YAlN2 [Pmmn, orthorhombic] / MACE-MPA-0 (machine-learned potential) / volume per atom 11.8 Å^3/atom
ordered Si0.5Ge0.5 [P3m1, trigonal], +1% equibiaxial strain in (10-10) / Tersoff (force field) / volume per atom 21.6 Å^3/atom
Cr2O3 [R-3c, rhombohedral], at a pressure of 5 GPa / PET-OMat-S (machine-learned potential) / volume per atom 10.1 Å^3/atom [expt.: Cr2O3 (R-3c) at ambient pressure: volume 9.64 Å³/atom (diffraction)]
CdZrNSb [P3m1, trigonal] / DFT-PBE / volume per atom 25.2 Å^3/atom
Ni3Si [Pm-3m, cubic], +3.6% equibiaxial strain in (111) / DFT-PBEsol / volume per atom 10.9 Å^3/atom
CdZnSe2 [P3m1] / DFT-PBE / volume per atom 26.6 Å^3/atom
TaSbO5 [Cmmm], at 10 GPa / DFT-PBEsol / volume per atom 17.3 Å^3/atom
Y4InN5 [R-3m, rhombohedral] / PET-OMat-S (machine-learned potential) / volume per atom 14.4 Å^3/atom
PdCo2IrGe2 [P-6m2, hexagonal] / PET-OMat-S (machine-learned potential) / volume per atom 13.6 Å^3/atom
CoPtNi2Si4 [Pm, monoclinic], +1.2% equibiaxial strain in (001) / GFN1-xTB (tight binding) (remark: doubtful: it relaxed to a cell whose proportions differ from the given one's by over 8%) / volume per atom 14.1 Å^3/atom
Hf4RuN5 [I4/mmm] / PET-MAD-S 1.6 (machine-learned potential) / volume per atom 11.4 Å^3/atom
CdTe [P6_3/mmc, hexagonal] / SevenNet-l3i5 (machine-learned potential) / volume per atom 29.1 Å^3/atom [expt.: CdTe (F-43m): volume 34.01 Å³/atom (diffraction)]
La5N4Sb [C2/m], -1% biaxial strain in the (010) plane / DFT-PBEsol / volume per atom 21.7 Å^3/atom
Pb5S3Te2 [R-3m], +0.8% biaxial strain in the (0001) plane / MACE-MPA-0 (machine-learned potential) / volume per atom 30.6 Å^3/atom
Pt3SSe5 [P3m1, trigonal], uniaxial strain ε = -1.5% along [11-20] / rev-vdW-DF2 / volume per atom 20.9 Å^3/atom
HfZr2NbO8 [P2/m, monoclinic] / MACE-MPA-0 (machine-learned potential) / volume per atom 11.1 Å^3/atom
ordered Ge0.5Si0.5O2 [I4_1md, tetragonal], uniaxial strain ε = +0.75% along [001] / DFT-PBEsol / volume per atom 8.7 Å^3/atom
CaBaZr2O6 [P4/mmm, tetragonal] / DFT (LDA) / volume per atom 13.9 Å^3/atom
PdMoTe4 [P-3m1, trigonal], at a pressure of 1 GPa / rev-vdW-DF2 / volume per atom 24.8 Å^3/atom
LiZn3 [Fm-3m, cubic] / DFT-PBE / volume per atom 14.3 Å^3/atom
IrCu2Al6 [P2/m, monoclinic] / DFT-r2SCAN / volume per atom 16.3 Å^3/atom
NaLiAl2O4 [C2/m] / SevenNet-l3i5+D3(BJ) (machine-learned potential) / volume per atom 8.8 Å^3/atom
AlSb [Cmcm], +1.5% uniaxial strain along [010] / DFT-PBE / volume per atom 24.9 Å^3/atom [expt.: unstrained AlSb (F-43m): volume 28.86 Å³/atom (diffraction)]
ordered CdS0.75Te0.25 [P3m1, trigonal], -1.2% equibiaxial strain in (0001) / vdW-DF-C09 / volume per atom 26.9 Å^3/atom
TaMo5 [P2/m, monoclinic], uniaxial strain ε = +1.5% along [010] / DFT (LDA) / volume per atom 15.4 Å^3/atom
LiGaS2 [P-3m1], -3% biaxial strain in the (0001) plane / DFT-PBEsol / volume per atom 15.3 Å^3/atom [expt.: unstrained LiGaS2 (Pna21): volume 19.90 Å³/atom (diffraction)]
CsO [Immm, orthorhombic], at a pressure of 1 GPa / DFT-PBE / volume per atom 26.4 Å^3/atom [expt.: CsO (Immm) at ambient pressure: volume 26.11 Å³/atom (diffraction)]
LaScAl2O6 [P-3m1] / DFT-r2SCAN / volume per atom 11.8 Å^3/atom
YSc2In3N6 [Cm, monoclinic], +1.2% equibiaxial strain in (001) / DFT-PBE / volume per atom 13.0 Å^3/atom
InAlPSb [Pmm2] / PET-MAD-S 1.6 (machine-learned potential) / volume per atom 27.2 Å^3/atom
Cd4S3Se [C2/m] / SevenNet-l3i5 (machine-learned potential) / volume per atom 21.6 Å^3/atom
Ta2CrV2N5 [P3m1, trigonal], uniaxial strain ε = -0.5% along [0001] / DFT-PBEsol / volume per atom 9.2 Å^3/atom